{"compound": "TiVO4", "space_group": "Cmmm", "method": "MACE-MPA-0 (machine-learned potential)", "average volume per atom [Å^3/atom]": 10.6}
{"compound": "MgZnTe2", "space_group": "P3m1", "method": "DFT-PBEsol", "average volume per atom [Å^3/atom]": 30.6}
{"compound": "rhombohedral Al2O3", "space_group": "R-3", "observed": "Al2O3 (R-3c): volume 8.47 Å³/atom (diffraction)", "method": "rigid-ion Morse (force field)", "average volume per atom [Å^3/atom]": 8.6}
{"compound": "monoclinic Y4Sc2AlInN8", "space_group": "Pm", "method": "MACE-MPA-0 (machine-learned potential)", "average volume per atom [Å^3/atom]": 12.9}
{"compound": "hexagonal ZrHfN2", "space_group": "P-6m2", "method": "MACE-MPA-0 (machine-learned potential)", "average volume per atom [Å^3/atom]": 12.0}
{"compound": "alpha-quartz SiO2", "space_group": "P3221", "observed": "volume 12.58 Å³/atom (298 K, diffraction)", "method": "non-SCC DFTB (tight binding)", "average volume per atom [Å^3/atom]": 12.3}
{"compound": "orthorhombic In4GaSb5", "space_group": "Imm2", "method": "DFT-PBEsol", "average volume per atom [Å^3/atom]": 33.4}
{"compound": "orthorhombic In2TaVO8", "space_group": "Amm2", "method": "PET-MAD-S 1.6 (machine-learned potential)", "average volume per atom [Å^3/atom]": 14.2}
{"compound": "orthorhombic Fe3CoB2", "space_group": "Fmm2", "method": "CHGNet 0.3.0 (machine-learned potential)", "average volume per atom [Å^3/atom]": 8.9}
{"compound": "Mo", "space_group": "Im-3m", "observed": "volume 15.59 Å³/atom (diffraction)", "method": "DFT-PBE", "average volume per atom [Å^3/atom]": 15.8}
{"compound": "cubic Ta6GeSi", "space_group": "Pm-3", "method": "DFT (r2SCAN)", "average volume per atom [Å^3/atom]": 16.9}
{"compound": "Rh", "observed": "volume 13.75 Å³/atom (diffraction)", "method": "DFT-PBEsol", "average volume per atom [Å^3/atom]": 13.5}